First-principles data

Within r²SCAN+rVV10, tetragonal GdCuGa3 in I4mm, tetragonal (remark: the magnetic order is undecided) is found to have a maximum magnetic moment on an individual atom of 7.09 μ_B, a saturation magnetic polarisation Js of 0.94 T, an abs((N_↑ − N_↓)/(N_↑ + N_↓)) at EF of 16 % and an energy gain of the FM state over the most stable alternative spin configuration of 2 meV per magnetic atom. tetragonal YSc3Ge2 in P4/nmm, tetragonal was studied in r²SCAN, where its maximum magnetic moment on an individual atom equals 0.22 μ_B, its saturation magnetic polarisation Js equals 0.13 T, its abs((N_↑ − N_↓)/(N_↑ + N_↓)) at EF equals 49 % and its energy gain of the FM state over the most stable alternative spin configuration equals 16 meV per magnetic atom. Within r²SCAN, orthorhombic La3MnSi6 in Cmcm, orthorhombic is found to have a maximum magnetic moment on an individual atom of 3.56 μ_B, a saturation magnetic polarisation Js of 0.00 T, an abs((N_↑ − N_↓)/(N_↑ + N_↓)) at EF of 0.0 % and an energy gain of the FM state over the most stable alternative spin configuration of -65 meV per magnetic atom. Within PBE, Li3Sr3Fe4N6 in P1 is found to have a maximum magnetic moment on an individual atom of 1.78 μ_B, a saturation magnetic polarisation Js of 0.01 T and an abs((N_↑ − N_↓)/(N_↑ + N_↓)) at EF of 10 %. tetragonal Na5NiS4 in I-42m, tetragonal was studied in BEEF-vdW, where its maximum magnetic moment on an individual atom equals 1.49 μ_B, its saturation magnetic polarisation Js equals 0.00 T and its energy gain of the FM state over the most stable alternative spin configuration equals -24 meV per magnetic atom. tetragonal FeCrCl2F4 in P42nm, tetragonal was studied in r²SCAN+U, where its maximum magnetic moment on an individual atom equals 4.01 μ_B, its saturation magnetic polarisation Js equals 0.20 T and its energy gain of the FM state over the most stable alternative spin configuration equals -22.6 meV per magnetic atom. Within r²SCAN+U, CoGeO3 in P-31c is found to have a maximum magnetic moment on an individual atom of 2.57 μ_B, a saturation magnetic polarisation Js of 0.00 T and an energy gain of the FM state over the most stable alternative spin configuration of -5 meV per magnetic atom. Measurements on CoGeO3 (C2/c) find an ordered moment of 2.86 μB (single crystal, for Co, 3 K, single-crystal neutron diffraction). Within r²SCAN+U, monoclinic Na2TiIrO6 in P21/c, monoclinic is found to have a maximum magnetic moment on an individual atom of 0.90 μ_B, a saturation magnetic polarisation Js of 0.00 T, an abs((N_↑ − N_↓)/(N_↑ + N_↓)) at EF of 0.0 % and an energy gain of the FM state over the most stable alternative spin configuration of -135.3 meV per magnetic atom. tetragonal LiCeBi2 in P4/nmm, tetragonal was studied in r²SCAN, where its maximum magnetic moment on an individual atom equals 1.00 μ_B and its abs((N_↑ − N_↓)/(N_↑ + N_↓)) at EF equals 0.0 %. cubic VRe2Mn in Fm-3m, cubic was studied in r²SCAN, where its maximum magnetic moment on an individual atom equals 2.82 μ_B, its saturation magnetic polarisation Js equals 0.47 T, its abs((N_↑ − N_↓)/(N_↑ + N_↓)) at EF equals 44 % and its energy gain of the FM state over the most stable alternative spin configuration equals 35.2 meV per magnetic atom. Within r²SCAN, cubic TiH in Fm-3m, cubic (remark: the magnetic order is undecided) is found to have a maximum magnetic moment on an individual atom of 0.75 μ_B, a saturation magnetic polarisation Js of 0.00 T, an abs((N_↑ − N_↓)/(N_↑ + N_↓)) at EF of 0.0 % and an energy gain of the FM state over the most stable alternative spin configuration of -2 meV per magnetic atom. Within HSE06, monoclinic Gd2O3 is found to have a maximum magnetic moment on an individual atom of 6.86 μ_B, a saturation magnetic polarisation Js of 0.00 T and an energy gain of the FM state over the most stable alternative spin configuration of -2 meV per magnetic atom. Within PBE, orthorhombic CsMn2SnS6 in Cmcm, orthorhombic is found to have a maximum magnetic moment on an individual atom of 2.52 μ_B, a saturation magnetic polarisation Js of 0.21 T and an energy gain of the FM state over the most stable alternative spin configuration of 0.0 meV per magnetic atom. orthorhombic FeO in Ama2, orthorhombic was studied in r²SCAN+U, where its maximum magnetic moment on an individual atom equals 3.31 μ_B, its saturation magnetic polarisation Js equals 0.00 T and its energy gain of the FM state over the most stable alternative spin configuration equals -71 meV per magnetic atom. In experiments on FeO (Fm-3m), the ordered moment is 4.03 μB (for Fe, for the composition Fe₀.₉₉O, at 8 K, by neutron diffraction, on a powder). PtIrF8 in P-1 was studied in r²SCAN, where its maximum magnetic moment on an individual atom equals 0.44 μ_B, its saturation magnetic polarisation Js equals 0.00 T and its energy gain of the FM state over the most stable alternative spin configuration equals -1 meV per magnetic atom. Rb2NaCrS4 in Fddd was studied in r²SCAN, where its maximum magnetic moment on an individual atom equals 1.01 μ_B, its saturation magnetic polarisation Js equals 0.00 T and its energy gain of the FM state over the most stable alternative spin configuration equals -1 meV per magnetic atom. Within r²SCAN+U, orthorhombic LiFeRhO4 in Imma, orthorhombic is found to have a maximum magnetic moment on an individual atom of 3.64 μ_B, a saturation magnetic polarisation Js of 0.65 T, an abs((N_↑ − N_↓)/(N_↑ + N_↓)) at EF of 100 % and an energy gain of the FM state over the most stable alternative spin configuration of 30.5 meV per magnetic atom. O'3-NaNiO2 was studied in HSE06+D3, where its maximum magnetic moment on an individual atom equals 0.85 μ_B, its saturation magnetic polarisation Js equals 0.31 T and its energy gain of the FM state over the most stable alternative spin configuration equals 0.0 meV per magnetic atom. As measured, it has an ordered moment of 1 μB (monoclinic Jahn-Teller distorted layered structure, powder, for Ni, neutron diffraction). K2V4O9 in I-4 was studied in r²SCAN+U, where its maximum magnetic moment on an individual atom equals 0.68 μ_B and its saturation magnetic polarisation Js equals 0.00 T. Within r²SCAN+rVV10, orthorhombic RbNi4O8 in Cmcm, orthorhombic (remark: the magnetic order is undecided) is found to have a maximum magnetic moment on an individual atom of 0.79 μ_B, a saturation magnetic polarisation Js of 0.06 T and an abs((N_↑ − N_↓)/(N_↑ + N_↓)) at EF of 29 %. Within r²SCAN+rVV10, orthorhombic FeOF in Pmn21, orthorhombic is found to have a maximum magnetic moment on an individual atom of 3.68 μ_B, a saturation magnetic polarisation Js of 0.00 T and an energy gain of the FM state over the most stable alternative spin configuration of -351 meV per magnetic atom. Measurements on FeOF (tetragonal, P42/mnm) find an ordered moment of 4.8 μB (for Fe, neutron diffraction). cubic PbMnF6 in Fm-3m, cubic was studied in r²SCAN+U, where its maximum magnetic moment on an individual atom equals 4.04 μ_B, its saturation magnetic polarisation Js equals 0.00 T and its energy gain of the FM state over the most stable alternative spin configuration equals -76 meV per magnetic atom. Within r²SCAN+rVV10, RbVF3 in P63/mmc is found to have a maximum magnetic moment on an individual atom of 2.12 μ_B, a saturation magnetic polarisation Js of 0.00 T and an energy gain of the FM state over the most stable alternative spin configuration of -203 meV per magnetic atom. rhombohedral SrCr(BO3)2 in R-3, rhombohedral was studied in r²SCAN+rVV10 (remark: the magnetic order is undecided), where its maximum magnetic moment on an individual atom equals 1.70 μ_B, its saturation magnetic polarisation Js equals 0.22 T and its energy gain of the FM state over the most stable alternative spin configuration equals 0.0 meV per magnetic atom.